{"formula": "TaSSe", "case": "free-standing 2D crystal, using the MoSSe cell parameters", "xc": "r2SCAN", "remark": "doubtful", "electron work function [eV]": 5.5}
{"formula": "HfNiGe2Si2", "sg": "C2", "case": "at 5 GPa", "xc": "PBEsol", "lattice constant a [Å]": 4.888, "unit-cell parameter b [Å]": 8.060, "lattice constant c [Å]": 5.080, "density [g cm⁻³]": 8.301, "average nearest-neighbour interatomic distance [Å]": 2.615}
{"formula": "alpha-SnS", "sg": "Pnma", "xc": "r²SCAN+rVV10", "V/N [A^3/atom]": 25, "observed": "volume = 24.31 Å³/atom (diffraction)"}
{"formula": "calcite-type VBO3", "sg": "R-3c", "xc": "r2SCAN", "V/N [A^3/atom]": 9, "observed": "volume = 8.64 Å³/atom (diffraction)"}
{"formula": "TiO2", "sg": "P3121", "case": "-1% biaxial strain in the (0001) plane", "xc": "Buckingham (force field)", "E_strained − E_unstrained [meV atom⁻¹]": 0.490, "⟨σ∥⟩ (tension positive) [GPa]": -0.359}
{"formula": "Sr2HfPbO6", "sg": "C2/m", "xc": "PBE", "density [g cm⁻³]": 7.485, "average nearest-neighbour interatomic distance [Å]": 2.180, "lattice constant a [Å]": 10.19, "unit-cell parameter b [Å]": 5.913, "lattice constant c [Å]": 5.929, "conventional unit cell angle β [degrees]": 125.3}
{"formula": "K2BiNbO6", "sg": "Fm-3m", "xc": "MACE-MPA-0 (machine-learned potential)", "remark": "without LO-TO splitting", "highest optical phonon frequency at Γ [1/cm]": 746}
{"formula": "TiW", "sg": "Cmmm", "case": "-1% (001) biaxial strain", "xc": "r²SCAN+rVV10", "density of electronic states g(E) within roughly 0.2 eV on either side of the Fermi level [states/eV per atom]": 1.289, "average electron speed at the Fermi level [10⁵ m/s]": 4.282}
{"formula": "ordered MgS0.75Te0.25", "sg": "Cm", "xc": "PBEsol", "average nearest-neighbor distance at the 4-coordinate Mg site [Å]": 2.535}
{"formula": "Ge2BiScS5", "sg": "P3m1", "xc": "rev-vdW-DF2", "density [g cm⁻³]": 4.718, "average nearest-neighbour interatomic distance [Å]": 2.648, "lattice constant a [Å]": 3.842, "lattice constant c [Å]": 15.40, "average nearest-neighbor distance at the 6-coordinate Sc site [Å]": 2.631}
{"formula": "HfTa2Nb2C5", "sg": "R3m", "xc": "SevenNet-0 (machine-learned potential)", "heat of formation [eV atom⁻¹]": -0.7}
{"formula": "ordered ReS1.5Te0.5", "sg": "P3m1", "xc": "LDA", "density of electronic states g(E) within roughly 0.2 eV on either side of the Fermi level [states/eV per atom]": 0.812, "maximum local spin moment [Bohr magnetons]": 0.000}
{"formula": "Ag2CuSn", "sg": "Pmn21", "xc": "PBEsol", "lattice constant a [Å]": 4.604, "unit-cell parameter b [Å]": 4.976, "lattice constant c [Å]": 5.858, "density [g cm⁻³]": 9.848, "average nearest-neighbour interatomic distance [Å]": 2.805, "shortest Cu–neighbor distance in the first coordination shell [Å]": 2.819}
{"formula": "L10 NiFe", "xc": "LDA", "lowest optical phonon frequency at Γ (imaginary shown as negative) [1/cm]": 214.8}
{"formula": "BaIr2P2", "sg": "I4/mmm", "xc": "PBEsol", "ρ0λ along c [10⁻¹⁶ Ω m²]": 13.84}
{"formula": "IrCu", "sg": "P-6m2", "xc": "PBE", "density of electronic states g(E) within roughly 0.2 eV on either side of the Fermi level [states/eV per atom]": 1.226, "average electron speed at the Fermi level [10⁵ m/s]": 2.916, "polycrystalline shear modulus in the Voigt-Reuss-Hill approximation [GPa]": 84.53, "Young's modulus (Voigt–Reuss–Hill average) [GPa]": 226.1, "elastic stiffness coefficient c11 [GPa]": 424.3, "elastic stiffness coefficient c12 [GPa]": 204.8}
{"formula": "HfZr", "sg": "Cm", "xc": "PBEsol", "density of electronic states g(E) within roughly 0.2 eV on either side of the Fermi level [states/eV per atom]": 0.910}
{"formula": "Au2ZnSiS4", "sg": "I-42m", "xc": "HSE06@PBE", "calculated lowest direct band-gap energy E_dir [eV]": 1.289}
{"formula": "CdZnMn4O8", "sg": "F222", "case": "-1.5% biaxial strain in the (001) plane", "xc": "MACE-MPA-0 (machine-learned potential)", "remark": "doubtful", "E_strained − E_unstrained [meV atom⁻¹]": 3.165, "⟨σ∥⟩ (tension positive) [GPa]": -2.820}
{"formula": "Na2YS2F", "sg": "Cmmm", "xc": "PBEsol", "calculated electronic band gap [eV]": 1.4}
{"formula": "magnesium sulfide", "sg": "F-43m", "xc": "PBEsol", "K0 [GPa]": 58, "observed": "MgS (Fm-3m): bulk modulus = 78.9 GPa (powder, high-pressure equation of state)"}
{"formula": "TaMoS4", "sg": "P-6m2", "xc": "PBE+D3(BJ)", "density of electronic states g(E) within roughly 0.2 eV on either side of the Fermi level [states/eV per atom]": 0.389}
{"formula": "CoZnSiO4", "sg": "Imma", "case": "-1% (100) biaxial strain", "xc": "LDA", "magnetic moment per atom [μB/atom]": 0.0}
{"formula": "K3Co2O4", "sg": "Cmcm", "xc": "PBE+U", "magnetic moment per atom [μB/atom]": 0.3}